SbPO4 (space group Cm) / HSE06 hybrid DFT / atomic volume: 14.7 Å3/atom
rhombohedral TlLuSe₂ (space group #166) / r2SCAN meta-GGA / atomic volume: 28.0 Å3/atom
orthorhombic RbNaTiO₃ (space group #63) / r2SCAN+rVV10 / atomic volume: 14.6 Å3/atom
trigonal tellurium dioxide (space group #152) / r2SCAN+rVV10 / atomic volume: 15.2 Å3/atom [lab value: TeO2 (P41212): volume 14.66 Å³/atom (diffraction)]
hexagonal Ba₂(NO₃)(OH)₃ (space group #189) / r2SCAN+rVV10 / atomic volume: 13.0 Å3/atom [lab value: volume 13.09 Å³/atom (150 K, diffraction)]
scheelite-type lithium yttrium tungstate (space group #82) / r2SCAN meta-GGA / atomic volume: 12.2 Å3/atom
trigonal germanium(IV) nitride (space group #159) / r2SCAN meta-GGA / atomic volume: 12.4 Å3/atom
monoclinic Hg₂NbCl₇ (space group #9) / r2SCAN meta-GGA / atomic volume: 28.3 Å3/atom
NaSbTe2 (space group Cc) / r2SCAN+rVV10 / atomic volume: 32.5 Å3/atom
KBaNbO4 (space group Aem2) / HSE06 hybrid DFT / atomic volume: 15.7 Å3/atom
monoclinic LiSbS₂ (space group #11) / r2SCAN+rVV10 / atomic volume: 22.5 Å3/atom
rocksalt holmium arsenide / r2SCAN meta-GGA / atomic volume: 24.1 Å3/atom [lab value: volume 24.02 Å³/atom (diffraction)]
AgScS2 (space group P3121), no spin / r2SCAN meta-GGA / atomic volume: 19.8 Å3/atom
tetragonal RbBr₂F (space group #123) / r2SCAN+rVV10 / atomic volume: 28.8 Å3/atom
triclinic HgAlCl₄ (space group #2) / r2SCAN+rVV10 / atomic volume: 26.4 Å3/atom
tetragonal mercury(II) bromide (space group #136) / r2SCAN+rVV10 / atomic volume: 32.2 Å3/atom [lab value: HgBr2 (Cmc21): volume 32.73 Å³/atom (diffraction)]
cubic Hg₃Tl (space group #221) / r2SCAN meta-GGA / atomic volume: 27.3 Å3/atom [lab value: volume 24.72 Å³/atom (diffraction)]
hexagonal Cs₃HfTe₃I (space group #173) / r2SCAN+rVV10 / atomic volume: 44.5 Å3/atom
monoclinic GaPO₃ (space group #4) / r2SCAN meta-GGA / atomic volume: 14.5 Å3/atom
orthorhombic lead(II) hydroxide (space group #43) / r2SCAN+rVV10 / atomic volume: 12.5 Å3/atom
tetragonal PrRh₂Si₂ (space group #139) / r2SCAN meta-GGA / atomic volume: 17.2 Å3/atom
trigonal Mg₆Ta₂CdC (space group #164) / r2SCAN meta-GGA / atomic volume: 19.3 Å3/atom
monoclinic Rb₂GeTeSe₂ (space group #12) / r2SCAN+rVV10 / atomic volume: 35.6 Å3/atom
cubic Cu₃TaPdTe₄ (space group #215) / r2SCAN meta-GGA / atomic volume: 24.7 Å3/atom
monoclinic Cs₂SnP₂ (space group #15) / r2SCAN+rVV10 / atomic volume: 36.3 Å3/atom
monoclinic Ta₂TcSbS₆ (space group #12) / optB86b-vdW / atomic volume: 20.1 Å3/atom
tetragonal BaAg₂Sb₂ (space group #129) / r2SCAN meta-GGA / atomic volume: 27.3 Å3/atom
rhombohedral ZnAl (space group #166) / r2SCAN meta-GGA / atomic volume: 15.2 Å3/atom
TlInO2 (space group R-3m) / r2SCAN meta-GGA / atomic volume: 15.5 Å3/atom
monoclinic TlSeH (space group #11) / r2SCAN meta-GGA / atomic volume: 24.6 Å3/atom
orthorhombic BaCd₂TlBi (space group #63), no spin / r2SCAN meta-GGA / atomic volume: 31.6 Å3/atom
cubic ordered CaMg₀.₅Cd₀.₅ (space group #225) / DFT (PBE) / atomic volume: 29.6 Å3/atom